Computed values

With r2SCAN meta-GGA, we obtain for Li3YSc2S3Te3 (space group P31m) a volume of 24.8 Å³/atom.
Calculations on MgHfO3 (space group R32) with r2SCAN meta-GGA yield a volume of 12.0 Å³/atom.
With SevenNet-l3i5 (machine-learned potential), we obtain for Sc2SbBi (space group P6_3/mmc) ((0001) biaxial strain, ε = +0.5%) a volume of 26.6 Å³/atom.
With HISS, we obtain for kagome iron monogermanide a volume of 15.8 Å³/atom. Experiment gives FeGe (P213) a volume of 12.89 Å³/atom (diffraction).
With r2SCAN meta-GGA, we obtain for La2GaCoO6 (space group R-3) a volume of 11.3 Å³/atom.
With mBEEF, we obtain for rock-salt strontium sulphide (space group Fm-3m) a volume of 28.1 Å³/atom. Experiment gives it a volume of 27.27 Å³/atom (diffraction).
Calculations on TaNb2Mn (space group Immm) with HISS yield a volume of 16.1 Å³/atom.
With DFT-LDA, we obtain for Ni3PdIn4 (space group Im-3m) a volume of 15.1 Å³/atom.
Calculations on Sr2TiSnO6 (space group I4/m) with revM06 yield a volume of 12.6 Å³/atom.
With mBEEF, we obtain for CaLuS2 (space group P6_3/mmc) a volume of 21.3 Å³/atom.
Calculations on InSbTe2 (space group P4/mmm) with r2SCAN meta-GGA yield a volume of 30.9 Å³/atom.
With vdW-DF-cx, we obtain for L12 FePd3 (space group Pm-3m) a volume of 14.1 Å³/atom.
Calculations on ZrPt4Sn (space group F-43m) with DFT (PBEsol) yield a volume of 17.3 Å³/atom.
With BEEF-vdW, we obtain for ScAuAg (space group I4mm) a volume of 19.3 Å³/atom.
With r2SCAN meta-GGA, we obtain for TaZrCrRu (space group P4mm) a volume of 16.2 Å³/atom.
With r2SCAN+rVV10, we obtain for SnBiO2Br (space group I4mm) a volume of 19.9 Å³/atom.
With rMS-RPBEl, we obtain for TiAg (space group Pmma) a volume of 17.3 Å³/atom. When TiAg (P4/mmm) is measured, the volume is 17.17 Å³/atom (diffraction).
Calculations on WRh (space group P4/mmm) with OFR2 yield a volume of 14.5 Å³/atom.
With PBEsol+U, we obtain for NiPdAg2O4 (space group P2/m) (+2% biaxial strain in the (001) plane) a volume of 12.4 Å³/atom.
Calculations on MgIn2GeO6 (space group R3) with AM05 yield a volume of 11.2 Å³/atom.
With PET-OMat-S (machine-learned potential), we obtain for Na2MnSnS4 (space group I-4) ((001) biaxial strain, ε = +1%) a volume of 26.0 Å³/atom.
With DFT (PBEsol), we obtain for Fr2Na6Te3Se (space group Fmm2) a volume of 37.2 Å³/atom.
With r2SCAN+SOC, we obtain for ZrWN2 (space group P-6m2) a volume of 12.8 Å³/atom.
With OFR2, we obtain for gold a volume of 17.2 Å³/atom. Measurements on it find a volume of 16.96 Å³/atom (diffraction).